DFT results

Compound & Symmetry & System & Method & Remark & Result & expt. \\
\hline
high tridymite (SiO2) & - & +1.6% uniaxial deformation along [0001] & DFT-PBEsol & without LO-TO splitting & highest zone-center phonon frequency 1233 cm-1 & unstrained SiO2 (P42/mnm): highest zone-centre phonon 966.2 cm⁻¹ (Raman) \\
Si5C3Ge2 & I-4m2 & - & PET-MAD-S 1.6 (machine-learned potential) & without LO-TO splitting & highest zone-center phonon frequency 739 cm-1 & - \\
ordered Mn2In0.5Al0.5B2 & Cmmm & ferromagnetic order & AM05 & - & calculated band gap 0.00 eV & - \\
Fe5CoPtNi & P4/mmm & - & DFT (r2SCAN) & doubtful: it includes the strain energy of another functional's geometry & formation energy -0.09 eV/atom & - \\
InSc5GaN7 & Cm & - & DFT-PBEsol & - & density 5.389 g/cm³; mean distance to the nearest neighbour 2.199 Å; lattice constant a 10.41 Å; lattice constant b 3.172 Å; lattice constant c 9.518 Å; β of the conventional cell 95.76 ° & - \\
ScCd3C & Pm-3m & lattice parameters set to ScAg3C values & DFT-PBEsol & - & calculated band gap 0.00 eV & - \\
In3Sb & Fm-3m & - & PET-OMAD-S (machine-learned potential) & - & elastic constant C11 33.46 GPa; elastic constant C12 48.22 GPa; elastic constant C44 15.49 GPa & - \\
TlCuO & Cmme & - & DFT-PBE & doubtful & formation energy -0.39 eV/atom & - \\
ordered CuInS1.5Se0.5 & C2 & -0.5% uniaxial deformation along [010] & DFT (r2SCAN) & - & energy relative to the unstrained cell 0.074 meV/atom; uniaxial stress, positive in tension -0.217 GPa & - \\
ZrNiSi4 & R-3m & - & DFT-PBE & - & volume 15.9 Å³/atom & - \\
GeCr2O4 & I212121 & - & PBE+U & - & net magnetic moment 0.00 μB/atom & - \\
Nb2V2CN3 & Imm2 & -1.5% uniaxial deformation along [001] & DFT-PBE & - & calculated band gap 0.00 eV & - \\
ordered W0.5Mo0.5N & P3m1 & (10-10)-plane biaxial strain: +1.5% & DFT-PBE & doubtful: the k-mesh, or the interpolation on it, may be too coarse & mean Fermi velocity 3.477 10⁵ m/s & - \\
Ag11CuSn4 & Amm2 & +2.4% biaxial strain in the (001) plane & DFT-PBE & - & volume 19.4 Å³/atom & - \\
LaNiGa2 & Cmmm & (001)-plane biaxial strain: +0.75% & DFT (LDA) & - & volume 18.8 Å³/atom & - \\
trigonal Te & P3_121 & - & DFT-PBEsol & doubtful & shear modulus (Hill average) 28.71 GPa; Young's modulus (Hill average) 72.10 GPa; elastic constant C11 73.87 GPa; elastic constant C12 20.18 GPa; elastic constant C13 44.45 GPa; elastic constant C33 97.26 GPa & shear modulus 15.7 GPa (291 K), Young's modulus 41 GPa, C11 32.8 GPa (trigonal, adiabatic), C12 8.6 GPa (trigonal, single crystal, constant electric field), C13 24.9 GPa (trigonal, single crystal, 298 K), C33 72.2 GPa (single crystal, 295 K, sound velocity) \\
Cr4C3N & Pm-3m & - & DFT-PBEsol & not the ground state & net magnetic moment 0.64 μB/atom & - \\
ReSTe & R3m & external pressure of 6 GPa & PBE+D3(BJ) & - & change in volume -7.507 % & - \\
InAl3As4 & Cm & +2% uniaxial strain along [001], other dimensions held & revTPSS & - & calculated smallest direct gap 1.301 eV & - \\
Ba2PbHf3O9 & P4/mmm & (110)-plane biaxial strain: +0.75% & DFT-PBE & - & volume 14.8 Å³/atom & - \\
Hf3ZrN4 & R-3m & +2% biaxial strain in the (10-10) plane & DFT-PBE & - & volume 12.1 Å³/atom & - \\
ZrSi2 & Fddd & - & DFT-PBE & - & formation energy -0.57 eV/atom & ZrSi2 (Cmcm): formation enthalpy -0.551 eV/atom (298 K) \\
ordered Al0.75In0.25P & P-43m & +1% biaxial (001) strain at constant perpendicular cell length & GW (G0W0 from PBE) & - & calculated smallest direct gap 2.252 eV & - \\
Si6CGe5 & P3m1 & - & DFT-PBE & - & volume 20.2 Å³/atom & - \\